Simulation summary

## Ru4Pt [#71], using the Ru4Ni cell parameters
DFT-PBEsol results
density of states within about 0.2 eV of the Fermi level: 0.800 states/eV per atom

## Ca2RuZnO6 [I4/m]
DFT-HSE06 results
magnetic moment: 0.20 μB per atom

## Rb2FeO4 [Cmcm], spins ferromagnetic
MS2 results
magnetic moment: 0.29 μB per atom

## Mg2SnCdS4 [#12]
DFT-PBEsol results
transverse speed of sound in a polycrystal: 3.002 km/s
elastic Debye temperature: 368.9 K

## Sn3CdS4 [#221], biaxial ε_∥ = -1.6%, (001) plane
DFT-PBEsol results
calculated band gap: 0.00 eV

## Ga2AlN3 [#156], biaxial ε_∥ = -2%, (0001) plane
rVV10 results
calculated band gap: 2.47 eV
measured: Ga2AlN3 (alloy, P63mc): band gap = 4.09 eV (film, photoluminescence peak)

## ordered Mg0.25Cd0.75Se [#12]
PET-MAD-S 1.6 (machine-learned potential) results
formation energy: -0.85 eV per atom

## NaScS2 [#166]
optPBE-vdW results
calculated band gap: 1.72 eV

## Mg2Ti2Ir2InAl [#115], biaxial ε_∥ = +0.5%, (001) plane
GW (G₀W₀@PBEsol) results
onset of strong absorption (10 per μm): 1.693 eV
reflectance at 589 nm: 56.56 %
refractive index at 589 nm: 6.159
extinction coefficient at 589 nm: 2.336
refractive index at 193 nm: 1.491
extinction coefficient at 193 nm: 2.399

## Mg2Cu [Fm-3m]
DFT-PBEsol results
lowest optical phonon at the zone centre (negative if imaginary): 194.5 cm⁻¹

## Cd5Zn2Se7 [R3m]
AM05 results
electron effective mass: 0.07 electron masses

## TiNb2WSe8 [#25]
rVV10 results
volume: 22.6 Å³ per atom

## YAgCuPb [#216]
DFT-HSE06 results
calculated band gap: 0.00 eV

## ordered PbTe0.5S0.5 [#123]
PET-OMat-S (machine-learned potential) results
remark: without LO-TO splitting
highest zone-center phonon: 81 cm⁻¹

## BaCuMnS3 [#11]
DFT-r2SCAN results
density of states within about 0.4 eV of the Fermi level: 0.283 states/eV per atom
spin polarisation near the Fermi level: 89.52 %
largest spin moment on one atom: 3.750 μB

## CsZnP [#187]
DFT-r2SCAN results
volume: 28.2 Å³ per atom

## In2Ge2S7 [#227], external pressure of 8 GPa
DFT-r2SCAN results
lattice constant a: 11.86 Å
density: 4.779 g/cm³
mean distance to the nearest neighbour: 2.390 Å
shortest distance from In to its first shell of neighbours: 2.567 Å
longest distance from In to its first shell of neighbours: 2.868 Å
change in volume: -7.578 %

## SrCaMg2Ag4 [Pmm2], +2.4% biaxial strain in the (010) plane
DFT-r2SCAN results
density of states within about 0.2 eV of the Fermi level: 0.440 states/eV per atom
energy relative to the unstrained cell: 5.490 meV/atom
mean in-plane stress, positive in tension: 1.572 GPa

## Mg3WN4 [#12], biaxial ε_∥ = +1%, (001) plane
DFT-PBEsol results
volume: 12.1 Å³ per atom

## SrMg5 [P6/mmm]
BLYP results
formation energy: -0.11 eV per atom

## MoPt3 [#166]
EAM (force field) results
volume: 15.2 Å³ per atom

## Sr2AgBi [P4/mmm], started as P4/mmm (form 2)
N12 results
density of states within about 0.2 eV of the Fermi level: 0.339 states/eV per atom
mean Fermi velocity: 5.526 10⁵ m/s
energy relative to the P4/mmm (form 1) structure: -37.67 meV/atom

## PtPdZnGa [#99]
DFT-PBEsol results
remark: without LO-TO splitting
highest zone-center phonon: 215 cm⁻¹

## TiNi3Si2 [C2/m]
DFT-r2SCAN results
mean distance from the Ti site to its first shell of neighbours: 2.876 Å

## YTiTaO6 (yttrium titanium tantalum oxide) [#163]
rSCAN results
remark: doubtful
electron effective mass: 2.12 electron masses

## LiGaCl4 (lithium tetrachlorogallate) [#82]
DFT-PBEsol results
shear modulus (Hill average): 2.89 GPa
Young's modulus (Hill average): 7.35 GPa
elastic constant C11: 7.78 GPa
elastic constant C12: 2.15 GPa
elastic constant C13: 6.29 GPa

## MgZn5O6 [C222], +1.6% biaxial strain in the (010) plane
DFT-r2SCAN results
hole mass (harmonic mean over directions): 0.667 m_e
energy relative to the unstrained cell: 1.840 meV/atom
mean in-plane stress, positive in tension: 1.573 GPa

## RbAgF6 [#166]
DFT-HSE06 results
formation energy: -1.26 eV per atom

## Sc2Bi2TeSe [#99]
DFT-HSE06 results
volume: 25.9 Å³ per atom

## C3BrN [#11], external pressure of 4 GPa
HSE06+D3 results
lattice constant a: 4.818 Å
lattice constant b: 5.648 Å
lattice constant c: 5.827 Å
density: 2.760 g/cm³
mean distance to the nearest neighbour: 1.297 Å
shortest distance from C to its first shell of neighbours: 1.158 Å

## VInF3 [#221]
PBEsol+DMFT results
largest lasting moment of a d shell in the paramagnet: 2.950 μB
largest instantaneous moment of a d shell: 2.990 μB

## YCo2Sb2 [#139]
DFT-PBEsol results
formation energy: -0.43 eV per atom